Computed values

SrPdSi3 (space group I4mm) by PBEsol → bulk modulus 97 GPa
trigonal SrMg2AsP (space group P3m1), 1/1 superlattice by HSE06 → calculated band gap 2.00 eV
trigonal RuCoNiAl3 (space group P3m1) by optPBE-vdW → volume 12.5 Å³/atom
hexagonal TiTe2 (space group P6_3/mmc) by r2SCAN+rVV10 → volume 27.3 Å³/atom; vs experimental value: TiTe2 (P-3m1): volume = 26.76 Å³/atom (diffraction)